DFT results

TaN in No. 194 by MACE-MPA-0 (machine-learned potential) → cell volume per atom 10.9 Å³ per atom [expt.: volume = 9.89 Å³/atom (diffraction)]